First-principles data

| crystal | symmetry | system | theory | volume [Å³ per atom] | observed |
|---|---|---|---|---|---|
| Ca2Mg2Au4AlGa | C222 | -3% biaxial strain in the (010) plane | PET-OMat-S (machine-learned potential) | 21 | - |
| BaMg3La2 | P4/mmm | uniaxial strain ε = -4.5% along [110] | AM05 | 32 | - |
| LiAs3 | C2/m | - | PBEsol | 19 | - |
| TaTiC2 | Pmmn | - | r2SCAN | 11 | - |
| Ge2Sn2TeSSe2 | Cm | - | vdW-DF-cx | 25 | - |
| NaYLuF7 | Amm2 | - | r2SCAN | 16 | - |
| Ba2Cu3 | R-3m | - | r2SCAN | 29 | - |
| RbYS2 | P6_3/mmc | +1.5% equibiaxial strain in (10-10) | r2SCAN-L | 27 | unstrained RbYS2 (R-3m): volume = 26.95 Å³/atom (302 K, diffraction) |
| Na4AgI5 | Immm | - | HSE06 | 33 | - |
| InN | F-43m | +1.6% biaxial strain in the (001) plane | HSE06 | 16 | unstrained InN (P63mc): volume = 15.39 Å³/atom (diffraction) |
| Mo2RuNi | Cmmm | - | MACE-MPA-0 (machine-learned potential) | 14 | - |
| Sc3Zn4Si2 | P-62m | - | PET-MAD-S 1.6 (machine-learned potential) | 16 | - |
| MoWO3 | R3c | - | HSEsol+SOC | 10 | - |
| wolframite-type GaTaO4 | - | - | MACE-MPA-0+D3(BJ) (machine-learned potential) | 11 | - |
| WMoTiC3 | P-6 | - | PBEsol | 10 | - |
| Ni3Sn | I4/mmm | - | PET-OMat-S (machine-learned potential) | 13 | Ni3Sn (Fm-3m): volume = 13.37 Å³/atom (diffraction) |